crystal; space group; case; functional; remark; result; expt.
CuSi₂P₃; Imm2, orthorhombic; (100) in-plane biaxial strain of -2%; PET-OMAD-S (machine-learned potential); -; "mean lattice thermal conductivity at 300 K 23.00 W/(m K); mean lattice thermal conductivity at 300 K with a single isotope of each element 23.37 W/(m K)"; -
CrVO4-type InPO4; Cmcm; -; PET-OMat-S+D3(BJ) (machine-learned potential); -; "mean lattice thermal conductivity at 300 K 9.046 W/(m K); mean lattice thermal conductivity at 300 K with a single isotope of each element 9.056 W/(m K)"; -
wurtzite GaSb; P63mc; -; DFT-PBEsol; doubtful; "mean lattice thermal conductivity at 300 K 24.20 W/(m K); lattice thermal conductivity along the c axis at 300 K 23.41 W/(m K); mean lattice thermal conductivity at 300 K with a single isotope of each element 24.73 W/(m K)"; "GaSb (F-43m): thermal conductivity = 40 W/(m K) (300 K); GaSb (cubic, F-43m): thermal conductivity = 0.33 W/(cm K) (300 K)"
zinc-blende indium monophosphide; F4̄3m, cubic; (110) in-plane biaxial strain of -1.5%; PET-MAD-S 1.6 (machine-learned potential); -; "mean lattice thermal conductivity at 300 K 71.01 W/(m K); mean lattice thermal conductivity at 300 K with a single isotope of each element 71.78 W/(m K)"; unstrained InP (cubic, F-43m): thermal conductivity = 70 W/(m K)
CaZn3O4; R-3m; -; DFT-r2SCAN; -; "mean lattice thermal conductivity at 300 K 3.867 W/(m K); lattice thermal conductivity across the c axis at 300 K 4.155 W/(m K); lattice thermal conductivity along the c axis at 300 K 3.291 W/(m K); mean lattice thermal conductivity at 300 K with a single isotope of each element 3.896 W/(m K)"; -
Mg₃TeS₂; Cmc2₁, orthorhombic; -; PET-OMat-S (machine-learned potential); -; "mean lattice thermal conductivity at 300 K 7.219 W/(m K); mean lattice thermal conductivity at 300 K with a single isotope of each element 7.457 W/(m K)"; -
AuZn₂AlTe₄ (gold zinc aluminum telluride); I4̄2m, tetragonal; -; DFT-r2SCAN; doubtful: two programs disagree under PBEsol; "mean lattice thermal conductivity at 300 K 1.548 W/(m K); lattice thermal conductivity across the c axis at 300 K 1.661 W/(m K); mean lattice thermal conductivity at 300 K with a single isotope of each element 1.565 W/(m K)"; -
tetragonal hafnium(IV) oxide; -; under 7.5 GPa pressure; DFT-r2SCAN; doubtful: two programs disagree under PBEsol; "mean lattice thermal conductivity at 300 K 7.027 W/(m K); lattice thermal conductivity across the c axis at 300 K 7.662 W/(m K); lattice thermal conductivity along the c axis at 300 K 5.759 W/(m K); mean lattice thermal conductivity at 300 K with a single isotope of each element 7.036 W/(m K)"; "HfO2 (monoclinic, P21/c) at ambient pressure: thermal conductivity = 1.14 W/(m K); HfO2 (phase not stated) at ambient pressure: thermal conductivity = 1.7 W/(m K), thermal conductivity = 1.73 W/(m K) (ceramic, density 9.0 g/cm3)"
α-Sn; Fd-3m; +4.5% biaxial strain in the (001) plane; DFT-r2SCAN; -; "mean lattice thermal conductivity at 300 K 18.73 W/(m K); lattice thermal conductivity across the c axis at 300 K 19.90 W/(m K); lattice thermal conductivity along the c axis at 300 K 16.39 W/(m K); mean lattice thermal conductivity at 300 K with a single isotope of each element 19.68 W/(m K)"; "unstrained Sn (I41/amd): thermal conductivity = 62.3 W/(m K) (273 K), thermal conductivity = 74 W/(m K) (in the basal plane, 300 K); unstrained Sn (β (white tin), I41/amd): thermal conductivity = 0.527 W/(cm K) (single crystal, along c, 273.2 K)"
Cd₂MgSeTe₂; Cm, monoclinic; under 4 GPa pressure; PET-MAD-S 1.6 (machine-learned potential); -; "mean lattice thermal conductivity at 300 K 2.414 W/(m K); mean lattice thermal conductivity at 300 K with a single isotope of each element 2.438 W/(m K)"; -
Ga3B2As5; Imm2; -; PET-MAD-S 1.6+D3(BJ) (machine-learned potential); -; "mean lattice thermal conductivity at 300 K 37.28 W/(m K); mean lattice thermal conductivity at 300 K with a single isotope of each element 38.28 W/(m K)"; -
Sn₂S₃Se; Ima2, orthorhombic; (001) in-plane biaxial strain of -1%; PET-MAD-S 1.6 (machine-learned potential); -; "mean lattice thermal conductivity at 300 K 5.353 W/(m K); mean lattice thermal conductivity at 300 K with a single isotope of each element 5.447 W/(m K)"; -